First-principles data

formula, space group, theory, remark, result, observed
Si₂BP, "I-42d, no. 122", hybrid DFT (HSE06), -, theoretical smallest valence-to-conduction band separation at the same k-point 0.94 eV, -
KBa₂La₂(BO₃)₃Te, "C222₁, no. 20", hybrid DFT (HSE06), -, theoretical smallest valence-to-conduction band separation at the same k-point 3.84 eV, -
alpha-trisilicon tetranitride, -, hybrid DFT (HSE06), -, theoretical smallest valence-to-conduction band separation at the same k-point 6.21 eV; mass per unit volume 3.19 g/cm³; decomposition energy (negative if stable) -509 meV/atom, "optical gap = 5.6 eV (powder, diffuse reflectance edge), density = 3.16 g/cm³ (α, observed density, may contain some oxygen)"
Cu₆Sn₂SiS₉, "C2, no. 5", hybrid DFT (HSE06), -, theoretical smallest valence-to-conduction band separation at the same k-point 0.98 eV; theoretical electronic band gap Eg with SOC included 0.98 eV, -
Mg2AlO2N, I4/mmm, hybrid DFT (HSE06), -, theoretical smallest valence-to-conduction band separation at the same k-point 5.83 eV, -
TlSrVO₄, "P2₁2₁2₁, no. 19", hybrid DFT (HSE06), -, theoretical smallest valence-to-conduction band separation at the same k-point 4.47 eV; theoretical electronic band gap Eg with SOC included 4.20 eV, -
Ag₃AsO₄ (trisilver arsenate), "P-43n, no. 218", hybrid DFT (HSE06), -, theoretical smallest valence-to-conduction band separation at the same k-point 1.45 eV; mass per unit volume 6.48 g/cm³; decomposition energy (negative if stable) -90 meV/atom, "band gap = 1.55 eV (powder, diffuse reflectance), density = 6.657 g/cm³ (298 K)"
Nd₂MgGeO₆, "P2₁/c, no. 14", hybrid DFT (HSE06), 4f levels left out, theoretical smallest valence-to-conduction band separation at the same k-point 6.69 eV, -
Lu3ScO6, R-3, hybrid DFT (HSE06), -, theoretical smallest valence-to-conduction band separation at the same k-point 6.11 eV, -
BaO, F-43m, hybrid DFT (HSE06), -, theoretical smallest valence-to-conduction band separation at the same k-point 4.86 eV; theoretical electronic band gap Eg with SOC included 3.51 eV, "BaO (NaCl type, Fm-3m): smallest direct gap = 3.98 eV (single crystal, 2 K, direct gap at X point); BaO (rocksalt, Fm-3m): band gap = 4.0 eV"
Zr(BH₄)₂F₂, "Fmm2, no. 42", hybrid DFT (HSE06), -, theoretical smallest valence-to-conduction band separation at the same k-point 6.19 eV; theoretical electronic band gap Eg with SOC included 5.93 eV, -
K₂CuPO₄, "C2/m, no. 12", hybrid DFT (HSE06), -, theoretical smallest valence-to-conduction band separation at the same k-point 4.19 eV; mass per unit volume 2.97 g/cm³; decomposition energy (negative if stable) 3 meV/atom, -
ZnBe4S5, P21, DFT (r2SCAN), -, theoretical smallest valence-to-conduction band separation at the same k-point 4.36 eV, -
InGaSeS₂, "P-3m1, no. 164", hybrid DFT (HSE06), -, theoretical smallest valence-to-conduction band separation at the same k-point 1.95 eV, -
K₂HfO₃, "Immm, no. 71", hybrid DFT (HSE06), -, theoretical smallest valence-to-conduction band separation at the same k-point 4.62 eV, -
Sr4CaO5, P2/m, DFT (r2SCAN), -, theoretical smallest valence-to-conduction band separation at the same k-point 3.90 eV, -
MoSe₂ (molybdenum(IV) selenide), "R3m, no. 160", HSE06+D3, -, theoretical smallest valence-to-conduction band separation at the same k-point 2.11 eV; theoretical electronic band gap Eg with SOC included 1.11 eV; mass per unit volume 7.47 g/cm³; decomposition energy (negative if stable) -239 meV/atom, "MoSe2 (2H, P63/mmc): smallest direct gap = 1.6 eV; MoSe2 (3-layer polytype, R3m): optical gap = 1.51 eV (nanostructure, 2 layers, photoluminescence); MoSe2 (P63/mmc): density = 6.9 g/cm³"
HfNTe, "C2/c, no. 15", HSEsol, -, theoretical smallest valence-to-conduction band separation at the same k-point 1.43 eV; theoretical electronic band gap Eg with SOC included 0.59 eV; mass per unit volume 8.54 g/cm³; decomposition energy (negative if stable) 70 meV/atom, -
GdSn2V8SbO28, P-1, hybrid DFT (HSE06), -, theoretical smallest valence-to-conduction band separation at the same k-point 3.95 eV, -
Li₄Ca₃Si₂N₆, "C2/m, no. 12", hybrid DFT (HSE06), -, theoretical smallest valence-to-conduction band separation at the same k-point 4.02 eV, -
GaSi₃Se, "R3m, no. 160", HSE06+D3, -, theoretical smallest valence-to-conduction band separation at the same k-point 1.75 eV; theoretical electronic band gap Eg with SOC included 1.26 eV; mass per unit volume 3.64 g/cm³; decomposition energy (negative if stable) 4 meV/atom, -
ordered LiSb₀.₅As₀.₅, "I-4, no. 82", DFT (r2SCAN), -, theoretical smallest valence-to-conduction band separation at the same k-point 0.90 eV, -
Ac₃Si₆N₁₁, "P4bm, no. 100", hybrid DFT (HSE06), -, theoretical smallest valence-to-conduction band separation at the same k-point 4.62 eV; theoretical electronic band gap Eg with SOC included 4.57 eV, -
Sr5Nb2O10, C2, hybrid DFT (HSE06), -, theoretical smallest valence-to-conduction band separation at the same k-point 4.12 eV, -